scandium titanium gallium carbide (Sc$_{2}$TiGaC) (P4/mmm)
functional: MACE-MPA-0 (machine-learned potential)
V/N: 16.7 Å3/atom

rubidium gold bromide (Rb$_{3}$AuBr$_{2}$) (I4/mmm)
functional: PET-OMat-S (machine-learned potential)
V/N: 44.0 Å3/atom

Cs$_{2}$PbCl$_{2}$At$_{2}$ (I4/mmm), under uniaxial strain of -1% in the [110] direction
functional: PET-MAD-S 1.6 (machine-learned potential)
V/N: 45.5 Å3/atom

sodium lithium silver iodide (NaLi$_{2}$AgI$_{4}$) (I$\bar{4}$2m), under uniaxial strain of -4.5% in the [110] direction
functional: DFT (r2SCAN)
V/N: 35.7 Å3/atom

NaLi2Se9 (Imm2)
functional: DFT-PBEsol
V/N: 22.5 Å3/atom

K2Li4LaAcAs4 (C2/m), -0.5% biaxial strain in the (001) plane
functional: DFT (r2SCAN)
V/N: 25.2 Å3/atom

Ir-Co-Al compound IrCoAl$_{2}$ (Fm$\bar{3}$m)
functional: DFT (LDA)
V/N: 12.2 Å3/atom

TeO2 (P42/mbc)
functional: HSE06+D3(BJ)
V/N: 15.7 Å3/atom
experimental value: TeO2 (P41212): volume 14.70 Å³/atom (diffraction)

rhombohedral Sb, +1% equibiaxial strain in (11$\bar{2}$0)
functional: HSE12
V/N: 31.7 Å3/atom
experimental value: unstrained Sb (R-3m): volume 29.99 Å³/atom (78 K, diffraction)

Sr-Ir-Zn compound SrIrZn$_{2}$ (R3m), -1.5% equibiaxial strain in (0001)
functional: DFT-PBEsol
V/N: 21.1 Å3/atom

vanadium tantalum phosphide (VTaP$_{2}$) (P$\bar{3}$m1)
functional: r2SCAN+SOC
V/N: 14.6 Å3/atom

GeSiC (Imm2), under uniaxial strain of +1.5% in the [100] direction
functional: WC
V/N: 14.3 Å3/atom

titanium silicide (Ti$_{2}$Si$_{3}$) (P6$_{3}$/mmc)
functional: hybrid DFT (HSE06)
V/N: 16.3 Å3/atom

silver gold tin antimonide (Ag$_{7}$AuSn$_{2}$Sb$_{2}$) (Fmm2)
functional: DFT (r2SCAN)
V/N: 20.8 Å3/atom

indium gallium nitride (InGa$_{3}$N$_{4}$) (P$\bar{4}$m2), under uniaxial strain of +1.5% in the [100] direction
functional: DFT-PBEsol
V/N: 12.4 Å3/atom

beryllium mercury selenide (BeHg$_{4}$Se$_{5}$) (I$\bar{4}$)
functional: vdW-DF2
V/N: 30.1 Å3/atom

Ta-Mo compound Ta$_{4}$Mo (P$\bar{1}$)
functional: AM05
V/N: 17.1 Å3/atom

aluminum nitride (AlN) (R3m)
functional: MEAM (force field)
V/N: 10.4 Å3/atom
experimental value: AlN (P63mc): volume 10.43 Å³/atom (diffraction)

magnesium zinc oxide (MgZnO$_{2}$) (P4/nmm), at 8 GPa
functional: DFT-PBEsol
V/N: 9.2 Å3/atom

Sr$_{2}$Zn$_{2}$GeSn (P$\bar{6}$m2)
functional: WC
V/N: 25.5 Å3/atom

FeCo2PtN (P4/mmm)
functional: DFT (r2SCAN)
V/N: 11.0 Å3/atom

lanthanum nickel arsenide (LaNi$_{2}$As$_{2}$) (I4/mmm), -0.75% equibiaxial strain in (001)
functional: PET-MAD-S 1.6 (machine-learned potential)
V/N: 17.3 Å3/atom

La-Au-Zn-In compound LaAu$_{4}$ZnIn (I$\bar{4}$m2)
functional: SevenNet-l3i5 (machine-learned potential)
V/N: 20.7 Å3/atom

Sc-Hf-Ti-Ir compound Sc$_{4}$HfTiIr$_{6}$ (C2/m), -1% equibiaxial strain in (100)
functional: HSEsol
V/N: 15.8 Å3/atom

Rb$_{2}$HfCl$_{2}$I$_{4}$ (C2/m), under uniaxial strain of -0.5% in the [100] direction
functional: HSEsol
V/N: 37.0 Å3/atom

Tl$_{2}$Ga$_{2}$S$_{3}$Te (P3m1), at 1 GPa
functional: optB88-vdW
V/N: 26.8 Å3/atom

InAl2P2Sb (I-4m2), at 8 GPa
functional: DFT-PBEsol
V/N: 22.5 Å3/atom

Y-Cu-Sn compound Y$_{2}$Cu$_{2}$Sn (P2/m)
functional: HISS
V/N: 21.5 Å3/atom

lead tin telluride (PbSn$_{3}$Te$_{4}$) (Cmmm)
functional: optB88-vdW
V/N: 34.3 Å3/atom

RbClF (I4/mmm)
functional: hybrid DFT (HSE06)
V/N: 25.7 Å3/atom

Cd2RuZn3 (R-3m)
functional: hybrid DFT (HSE06)
V/N: 16.4 Å3/atom

magnesium silver telluride (MgAgTe$_{2}$) (Amm2)
functional: PET-MAD-S 1.6 (machine-learned potential)
V/N: 27.5 Å3/atom